Simulation summary

1. SrCl2 (R-3m): PBE0 computed VBM–CBM gap 7.15 eV; vs expt.: SrCl2 (Fm-3m): band gap 7.5 eV (Cl K and L2)
2. tetragonal Hg2Zn5O7 (I-4m2, no. 119): HSE12s+SOC computed VBM–CBM gap 0.75 eV
3. Ti5Te8 (C2/m): LAK computed VBM–CBM gap 0.00 eV
4. tetragonal MoTlOF2 (P4/mmm, no. 123): vdW-DF-cx computed VBM–CBM gap 0.00 eV
5. hexagonal TiC (P-6m2, no. 187), on the lattice of MoC: HLE17 computed VBM–CBM gap 0.00 eV
6. tetragonal TaMo3Ru10Co2 (I4/mmm, no. 139): N12 computed VBM–CBM gap 0.00 eV
7. B2SbAs (Cm), +3% uniaxial strain along [100], other dimensions held: HSE06 computed VBM–CBM gap 1.17 eV
8. orthorhombic Pb3Zn2Se2Te3 (Immm, no. 71): r2SCAN (remark: doubtful: the gap is so narrow that the bands may be crossed or inverted) computed VBM–CBM gap 0.14 eV
9. TaPdCuIn (F-43m): PBEsol computed VBM–CBM gap 0.00 eV
10. rhombohedral In2ZrCl6 (R-3, no. 148), on the lattice of In2ZrBr6: HSE06 computed VBM–CBM gap 3.70 eV
11. rhombohedral Pb4CdSe2Te3 (R3m, no. 160), on the lattice of Hg4CdSe2Te3: HSE06 computed VBM–CBM gap 0.60 eV
12. Hg3CdS4 (Amm2), on the lattice of Hg3ZnS4: HSE06 computed VBM–CBM gap 0.91 eV
13. rhombohedral Mn2CrGeS6 (R3, no. 146), +4.5% uniaxial strain along [0001], other dimensions held: HISS computed VBM–CBM gap 0.00 eV
14. BaS (P63/mmc), +4.5% shear strain between [0001] and [11-20]: PBEsol+SOC computed VBM–CBM gap 1.79 eV; vs expt.: unstrained BaS (Fm-3m): band gap 4.0 eV
15. monoclinic Ti2Ta2Ru2Co3Ni3 (Cm, no. 8): HSE06 computed VBM–CBM gap 0.00 eV
16. trigonal MgZn2O3 (P-3m1, no. 164), +0.8% biaxial strain in the (0001) plane: HLE16 computed VBM–CBM gap 3.06 eV; vs expt.: MgZn2O3 (alloy, P63mc): band gap 3.99 eV (film, optical transmission)
17. orthorhombic In3Al2N3Sb2 (Imm2, no. 44): AM05 computed VBM–CBM gap 0.00 eV
18. triclinic YGaI2Cl2 (P-1, no. 2), +2% biaxial strain in the (001) plane: HSE06 computed VBM–CBM gap 2.59 eV
19. hexagonal AgFeO2 (P63/mmc, no. 194), spins up-up-down-down: r2SCAN (remark: doubtful: so small a gap may close between the k-points) computed VBM–CBM gap 0.03 eV; vs expt.: AgFeO2 (3-layer polytype, R-3m): optical gap 1.82 eV (powder, diffuse reflectance)
20. cubic Ca8Co (Fm-3m, no. 225): HISS computed VBM–CBM gap 0.00 eV
21. tetragonal CoNi8 (I4/mmm, no. 139): HISS computed VBM–CBM gap 0.00 eV
22. tetragonal AgAuIn2Te4 (I-42m, no. 121): AM05 computed VBM–CBM gap 0.00 eV
23. As10Te3 (R-3m): SG4 computed VBM–CBM gap 0.00 eV
24. tetragonal Ta2MnNi (P4/mmm, no. 123): PBEsol+SOC computed VBM–CBM gap 0.00 eV